Calculated properties

When CuIn₂La (Cmcm, orthorhombic) is calculated with rMS-RPBEl, the electronic DOS in a window of about ±0.2 eV centered on the Fermi energy is 0.439 states/eV per atom.
When the (100) surface of Ag3PTe4 (Pmn21) (17.3 Å film) is calculated with LDA (remark: doubtful: it includes the strain energy of another functional's geometry), the surface energy σ is 0.3 J/m^2.
We ran r2SCAN+SOC on the (11-20) surface of In5Te2SeS2 (R-3m) (6.2 Å film) and found that its theoretical band gap is 0.0 eV.
When a 2D sheet of Ge₄SSe₃ (P2₁/m, monoclinic) (layer count 3) is calculated with HSE06, the theoretical Eg (direct) is 1.678 eV and the direction-averaged hole mass mh (harmonic mean) is 0.412 m_0.
When the Mn(Ti) defect in AsRhTi (Pnma, orthorhombic) (1 out of 8) is calculated with r²SCAN, the lattice parameter a is 6.339 angstrom, the b-axis lattice constant is 3.830 angstrom, the length of lattice vector c is 7.399 angstrom, the average distance from the dopant site to its 15 nearest neighbors is 2.969 angstrom and the volume change per atom is 0.216 %.
When the (010) surface of Pd3NiZn2 (Cmmm) (19.0 Å film) is calculated with HISS (remark: doubtful: it includes the strain energy of another functional's geometry), the surface energy σ is 1.3 J/m^2.
When inverse trirutile Cr₂O₆W is calculated with r²SCAN (remark: not the ground state), the atomic volume is 10 Å³/atom. In the lab, it shows a volume of 10.35 Å³/atom (diffraction).
We ran LDA on a (11-20) slab of AlGa₂Ni₂ (with a thickness of about 8 Å, orientation given in the ordered crystal's own axes) and found that its E_vac − EF is 4.8 eV.
When CoIrSi₂Sr (I-4m2, tetragonal) is calculated with PBEsol, the formation energy from the elements is -0.7 eV per atom.
We ran HSE06+D3(BJ) on Nb3TeCl7 (P-3m1) and found that its average electron effective mass is 4.24 m_0.
When the Sn(Si) defect in HfO₄Si (I4₁/amd, tetragonal) (1 out of 8) is calculated with HSE06, the theoretical largest energy gap near the Fermi level is 6.290 eV and the theoretical E_gap (HOMO-LUMO) is 6.290 eV. As measured, undoped HfO4Si (amorphous) has a band gap of 6.0 eV.
We ran r²SCAN on Cu₃MnPd₄ (P4/mmm, tetragonal) (remark: not the ground state) and found that its lattice parameter a is 4.257 angstrom and its length of lattice vector c is 6.016 angstrom.
When AuZn₂Zr (Cmcm, orthorhombic) is calculated with HSE06, the atomic volume is 17 Å³/atom.
When MnAg8 (I4/mmm) is calculated with PET-OMat-S (machine-learned potential), the elastic stiffness c44 is 37.53 GPa, the highest phonon frequency at q = 0 for the cell used in the calculation is 152.8 cm^-1, the Poisson's ratio νH in the Hill approximation is 0.374, the longitudinal sound speed in the polycrystalline material is 3.451 km/s, the vt (polycrystal) is 1.550 km/s and the θD^el is 200.2 K.
We ran sX-LDA on Ge substituting for Bi in a sheet of SiBiTe3 (1 in 6) and found that its theoretical largest energy gap near the Fermi level is 1.060 eV, its total spin moment ms of the cell is 1 μ_B and its highest spin moment of any atom is 0.098 μ_B.
We ran r2SCAN+D3(BJ) on a (010)-oriented BaCa₃Ge₂ surface (Pmc2₁, orthorhombic) (9.0 Å thin film) and found that its surface energy σ is 0.8 J/m^2.